{"compound": "CoCuAl5", "space_group": "Cm", "system": "+1% biaxial strain in the (010) plane", "method": "DFT (PBE)", "cell volume per atom [Å³/atom]": 14.5}
{"compound": "Al3PAs2", "space_group": "Cm", "method": "DFT (PBEsol)", "formation enthalpy [eV per atom]": -0.48}
{"compound": "carbon dioxide", "space_group": "P6222", "system": "pressurized to 9 GPa", "method": "DFT (r2SCAN)", "cell volume per atom [Å³/atom]": 7.8, "experiment": "CO2 (Pa-3) at ambient pressure: volume 14.82 Å³/atom (150 K, diffraction)"}
{"compound": "MgCd2ZnS4", "space_group": "R3m", "method": "SevenNet-0 (machine-learned potential)", "second-order elastic constant C44 [GPa]": 16.68, "isotropic Poisson ratio (VRH)": 0.345, "polycrystalline P-wave velocity [km s⁻¹]": 4.609, "transverse sound velocity vt of the polycrystalline aggregate [km s⁻¹]": 2.243, "elastic-constant Debye temperature TD [K]": 260.7}
{"compound": "Ge5As3", "space_group": "P4/mmm", "system": "P4/mmm chemical order, 58% hetero-pairs", "method": "WC", "remark": "doubtful: it includes the strain energy of another functional's geometry", "E − E(Pm-3m ordering) [meV atom⁻¹]": 9.001}
{"compound": "sodium chloride", "space_group": "P63/mmc", "method": "optB88-vdW", "remark": "doubtful: it includes the strain energy of another functional's geometry", "E − E_rocksalt [meV atom⁻¹]": 67.52}
{"compound": "MgZn5Se3Te3", "space_group": "P3m1", "system": "shear strain of +3.38% between the [11-20] and [0001] directions", "method": "DFT (PBEsol)", "average nearest-neighbor distance [Å]": 2.499, "d_min(Se–first shell) [Å]": 2.438, "maximum first-shell bond length around selenium [Å]": 2.559}
{"compound": "Ca2ZrTiO6", "space_group": "I4/m", "method": "DFT (PBE)", "cell volume per atom [Å³/atom]": 12.4}